Computed values

When LiRhSe2 (space group R-3m, no. 166) is calculated with LDA, the volume is 17.4 Å³ per atom.

We ran PBEsol on SrMgBiH (space group P4/nmm, no. 129) and found that its volume is 23.2 Å³ per atom.

When Sn7C (space group P-43m, no. 215) is calculated with AM05+SOC, the volume is 29.6 Å³ per atom.

We ran vdW-DF3-opt2 on 1T-ZrS2 (space group P-3m1) and found that its volume is 22.2 Å³ per atom.

We ran OFR2 on ε-Ti2N (space group P42/mnm) and found that its volume is 12.2 Å³ per atom. Measurements on it find a volume of 12.37 Å³/atom (diffraction).

We ran PBEsol on Zr5TaAu2 (space group P-4m2, no. 115) and found that its volume is 19.6 Å³ per atom.

When ZnO (space group P3m1, no. 156) (biaxial ε∥ = +1.2%, (0001) plane) is calculated with Tersoff (force field), the volume is 11.9 Å³ per atom. Experiment gives unstrained ZnO (P63mc) a volume of 11.90 Å³/atom (298 K, diffraction).

When WRe2S5Te (space group Cm, no. 8) is calculated with HSE06+D3(BJ), the volume is 18.0 Å³ per atom.